Within r²SCAN+rVV10, PCl3 (phosphorus trichloride) in Pnma is found to have a V/N of 27.1 Å³/atom.
chalcopyrite GaAlAs2 in I-42d was studied in r2SCAN meta-GGA, where its V/N equals 22.8 Å³/atom.
TaIr3Au2 in P-3m1 was studied in r2SCAN meta-GGA, where its V/N equals 15.7 Å³/atom.
Within r2SCAN meta-GGA, Li2CaNi3O8 in P4_332 is found to have a V/N of 10.1 Å³/atom.
Within HSE06+D3, Ba3Sn(PF6)8 in Cm is found to have a V/N of 14.4 Å³/atom.
NbPt7B in P4/mcc was studied in DFT-LDA, where its V/N equals 14.5 Å³/atom.
Within DFT (PBEsol), Mo4Pd3Au in P4mm is found to have a V/N of 15.1 Å³/atom.
Within r2SCAN meta-GGA, Ta3Co2Ni4 in I4/mmm is found to have a V/N of 13.0 Å³/atom.
Within r²SCAN+rVV10, LaInAs2 in P3m1 is found to have a V/N of 29.4 Å³/atom.
Within HSE06 hybrid DFT, KCuHgHfO4 in P2/m is found to have a V/N of 16.8 Å³/atom.
Within r2SCAN meta-GGA, NbMo3B5 in I4_1/amd is found to have a V/N of 9.9 Å³/atom.
Within HSE06 hybrid DFT, LaRhO3 (lanthanum rhodate) in Pbcm is found to have a V/N of 12.3 Å³/atom. Experimentally, LaRhO3 (Pnma) has a volume of 12.43 Å³/atom (294 K, diffraction).
As2S15 in C2/c was studied in r²SCAN+rVV10, where its V/N equals 25.9 Å³/atom.
kagome CoSn was studied in r2SCAN meta-GGA, where its V/N equals 17.1 Å³/atom.
Sc6WN8 in Fm-3m was studied in r²SCANh, where its V/N equals 11.8 Å³/atom.
Within r2SCAN meta-GGA, Ag20Bi3TcF32 in I-4 is found to have a V/N of 13.9 Å³/atom.
AgHfF7 in P2_1 was studied in r²SCAN+rVV10, where its V/N equals 12.9 Å³/atom.
Within r²SCAN+U, CuMg14CdO16 in Pmmm is found to have a V/N of 9.6 Å³/atom.
Ca3In4O9 in C2/m was studied in r²SCAN+rVV10, where its V/N equals 12.8 Å³/atom.
Within HSE06 hybrid DFT, LaAlN2 in I-42d is found to have a V/N of 14.0 Å³/atom.
Cs3BiTe3 in P213 was studied in r²SCAN+rVV10, where its V/N equals 49.1 Å³/atom.
LiNbCu2 in I-4 was studied in r2SCAN meta-GGA, where its V/N equals 14.5 Å³/atom.
Within r2SCAN meta-GGA, Rh15IrAs8 in P-42m is found to have a V/N of 15.4 Å³/atom.
TlBiO2 in C2/c was studied in r2SCAN meta-GGA, where its V/N equals 21.9 Å³/atom.